| compound | space group | case | functional | result | measured |
|---|---|---|---|---|---|
| chalcopyrite magnesium germanium diarsenide | - | gap: HSE06, wavelength: 589, thickness: 500 | r2SCAN with independent particles and HSE06's gap, at long wavelengths | long-wavelength refractive index (IPA) 3.13; static birefringence Δn (IPA) 0.069 | - |
| orthorhombic MgAl2GeN4 | Pmn21 | - | r²SCAN | volumetric mass density 3.89 g/cc; energy relative to competing phases 5 meV/atom; E_coh 5.17 eV atom⁻¹ | - |
| SrSeO4 | P21/c | - | r²SCAN | rigidity modulus 31 GPa; modulus of elasticity in tension 79 GPa | - |
| hexagonal HfTiB4(10-12) surface | P6/mmm | - | r²SCAN | WF 4.4 eV | - |
| tetragonal SrMg9Pt2 | I41/amd | - | r²SCAN | formation enthalpy -0.4 eV atom⁻¹ | - |
| Ba3SrZr4O12 | I4/mmm | - | G0W0 from r2SCAN | computed G0W0 band gap 5.21 eV | - |
| SrBi2O4 | C2/m | (100) surface | band alignment (HSE06, as a correction to r2SCAN+rVV10) | energy difference E_C − E(H⁺/H₂) at pH 7 (HSE06, vacuum scale) 2.53 eV; VBM offset below the O₂/H₂O redox level at pH 7 (HSE06) -0.04 eV; HSE06 limiting driving force for water splitting at pH 7 on the most stable surface -0.04 eV | - |
| cubic In4AsP3(210) surface | P-43m | - | r²SCAN | surface formation energy 0.9 J/m2 | - |
| orthorhombic Y3Cu2Ga(010) surface | Cmcm | - | the study of adsorption in HSE06+D4 (starting from r2SCAN+rVV10's structures) | ΔE_H* (HSE06+D4) -0.906 eV | - |
| tetragonal BaLa2PdO5 | P4/mbm | - | r²SCAN | computed VBM–CBM gap 2.8 eV | - |
| trigonal Mo2Zn9Ga3 | P-3m1 | - | r2SCAN+rVV10 | volumetric mass density 7.52 g/cc; energy relative to competing phases -28 meV/atom; E_coh 2.70 eV atom⁻¹; N(E_F) 0.24 per eV per atom | - |
| monoclinic Ti3N2(40-1) surface | C2/m | - | r²SCAN | surface formation energy 2.1 J/m2 | - |
| BiInO4 | P2/c | - | HSE | computed minimum direct band gap 1.16 eV; computed band gap with SOC 1.20 eV | - |
| tetragonal Ta5Ga3(411) surface | I4/mcm | - | r²SCAN | surface formation energy 2.5 J/m2 | - |
| cubic In3AlAs4 | P-43m | - | r2SCAN+rVV10 | cell volume per atom 27 Å³ per atom | - |
| orthorhombic Sm3GaS6 | Cmc21 | - | r²SCAN | volumetric mass density 4.91 g/cc; energy relative to competing phases -15 meV/atom | - |
| trigonal MnCo2 | P-3m1 | double counting: fixed, kelvin: 600 | r2SCAN+DMFT at 600 K with a fixed double counting, paramagnetic | E_g (DMFT, paramagnetic) 0.0 eV; largest equal-time local moment ⟨m_z²⟩^(1/2) from dynamical mean-field theory (DMFT) 3.27 μ_B | - |
| alpha-copper indium selenide(110) surface | - | - | HSE06, as a correction to r2SCAN | ionisation potential at the HSE06 level 5.57 eV; depth of the HSE06 conduction band minimum below the vacuum level 4.67 eV | CuInSe2 (I-42d): electron affinity = 4.58 eV; CuInSe2 (I-42d): ionisation energy = 5.65 eV (single crystal, (011) face, photoelectron spectroscopy) |
| monoclinic BeSnAsP | Cc | point defect Si_As | r2SCAN, against HSE06's band edges | donor level below the CBM 1.34 eV; acceptor ionization energy 0.06 eV; deepest defect energy level (above the VBM or below the CBM, whichever is closer) 0.06 eV | - |
| tetragonal NdCoGe3(100) surface | I4mm | - | RPBE | H adsorption energy (RPBE) -0.224 eV; RPBE adsorption energy of CO -1.71 eV; H adsorption energy minus CO adsorption energy (RPBE) 1.49 eV | - |
| rhombohedral Ag24OS7F8 | R3 | - | r²SCAN | volumetric mass density 7.00 g/cc; energy relative to competing phases 55 meV/atom; E_coh 3.03 eV atom⁻¹ | - |
| Pt6Cu5As | Immm | - | r²SCAN | rigidity modulus 60 GPa; modulus of elasticity in tension 165 GPa | - |
| monoclinic Cu2B2SeS3 | C2 | - | r²SCAN | cell volume per atom 15 Å³ per atom | - |
| cubic Si3As4 | P-43m | - | r2SCAN+rVV10 | hydrogenic donor binding energy 23.2 meV; hydrogenic donor radius 20.9 Å; total (electronic + ionic) dielectric constant ε_0 for screening of a point charge 14.6 | - |
| hexagonal Cu2HfSn(11-20) surface | P63/mmc | - | r²SCAN | WF 4.7 eV | - |
| Pb4TeCl6 | Imm2 | - | HSE | computed minimum direct band gap 2.75 eV | - |
| rhombohedral HgInAsSe | R3m | - | r²SCAN | cell volume per atom 29 Å³ per atom | - |
| orthorhombic dizinc titanate | Imma | - | r²SCAN | cell volume per atom 11 Å³ per atom | Zn2TiO4 (P4322): volume = 10.81 Å³/atom (diffraction) |
| trigonal Ta4W2Mo3(01-13) surface | P-3m1 | - | r²SCAN | surface formation energy 3.0 J/m2 | - |
| In2TeSe2 | I41md | - | r2SCAN+rVV10 | formation enthalpy -0.6 eV atom⁻¹ | - |
| monoclinic In2SnSe4 | C2/m | - | r2SCAN+rVV10 | cell volume per atom 27 Å³ per atom | - |
| monoclinic Be2Sn2As3P | C2 | point defect Cr_Sn | the study of a defect in HSE06 (with r2SCAN's lattice and size correction) | HSE06 acceptor ionisation energy of the defect, measured from the top of the valence band 0.38 eV; ionisation energy of the defect's deepest level with respect to the nearer band edge (HSE06) 0.38 eV | - |